formula & space group & system & method & remark & result & experimental value \\
\hline
WPbSe$_4$ & P2/m, No. 10 & - & r2SCAN+rVV10 & - & density of states within about 0.2 eV of the Fermi level 0.310 states/eV per atom & - \\
magnesium germanium nitride & R-3m, No. 166 & uniaxial [0001] strain of +1.6% & GGA-PBE & - & lattice constant a 2.988 Å; lattice constant c 15.27 Å; density 5.270 g/cm³; mean distance to the nearest neighbour 2.105 Å; shortest distance from N to its first shell of neighbours 2.064 Å; longest distance from N to its first shell of neighbours 2.230 Å & unstrained MgGeN2 (Pna21): density 4.41 g/cm³ (X-ray density, X-ray powder diffraction) \\
antimony & Pm-3m, No. 221 & external pressure of 0.5 GPa & LAK & - & volume 31.2 Å³ per atom & Sb (Pm-3m) at ambient pressure: volume 31.55 Å³/atom (diffraction) \\
PtHfSe$_4$ & P2/m, No. 10 & +2% equibiaxial strain in (100) & PBE+D3(BJ) & - & lattice constant a 5.775 Å; lattice constant b 3.816 Å; lattice constant c 6.222 Å; density 8.357 g/cm³; mean distance to the nearest neighbour 2.582 Å; shortest distance from Hf to its first shell of neighbours 2.661 Å & - \\
PbBi$_2$Ca & P4/mmm, No. 123 & uniaxial [100] strain of -0.5% & DFT-LDA & - & density of states within about 0.2 eV of the Fermi level 0.586 states/eV per atom; mean Fermi velocity 6.829 10⁵ m/s; energy relative to the unstrained cell 0.029 meV/atom; uniaxial stress, positive in tension -0.069 GPa & - \\
WHfN$_2$ & P-6m2, No. 187 & - & r²SCAN & - & density of states within about 0.2 eV of the Fermi level 0.112 states/eV per atom & - \\
MnCr$_3$Si$_4$ & R3, No. 146 & - & LAK & - & density of states within about 0.2 eV of the Fermi level 0.480 states/eV per atom; spin polarisation near the Fermi level 8.40 %; largest spin moment on one atom 2.188 μB & - \\
Ti$_3$NbO$_8$ & C222, No. 21 & - & MACE-MPA-0 (machine-learned potential) & - & bulk modulus 137 GPa & - \\
In$_8$CoY$_2$ & P4/mmm, No. 123 & - & GGA-PBE & - & energy of formation -0.32 eV per atom & - \\
forsterite (Mg2SiO4) & Pnma & at 3 GPa & GGA-PBEsol & - & lowest optical phonon at the zone centre (negative if imaginary) 103.2 cm⁻¹; mean electronic relative permittivity 2.871; long-wavelength refractive index (mean over directions) 1.694 & Mg2SiO4 (forsterite, Pnma) at ambient pressure: refractive index 1.63 (at 589 nm, anisotropic crystal) \\
TiY$_3$N$_4$ & Pm-3m, No. 221 & - & GGA-PBE & - & density 5.708 g/cm³; mean distance to the nearest neighbour 2.380 Å; lattice constant a 4.759 Å; mean distance from the Y site to its 6 nearest neighbours 2.380 Å & - \\
WSnNa$_2$O$_6$ & R-3, No. 148 & - & GGA-PBE & - & energy of formation -1.93 eV per atom & - \\
spinel zinc indate & Fd-3m, No. 227 & uniaxial [001] strain of +1.2% & WC & - & energy relative to the unstrained cell 0.682 meV/atom; uniaxial stress, positive in tension 1.463 GPa & - \\
MnPt & Pm-3m & - & GGA-PBE & not the ground state & density 13.60 g/cm³; mean distance to the nearest neighbour 2.707 Å; lattice constant a 3.125 Å; mean distance from the Pt site to its 8 nearest neighbours 2.707 Å & - \\
ordered SnS$_{1.75}$Se$_{0.25}$ & Pm, No. 6 & uniaxial [100] strain of -1.5% & PBE+D3(BJ) & - & energy relative to the unstrained cell 1.867 meV/atom; uniaxial stress, positive in tension -1.710 GPa & - \\
SbAsN2 & - & sheet, +0.75% biaxial strain in its plane & LAK & - & electron affinity 2.77 eV & - \\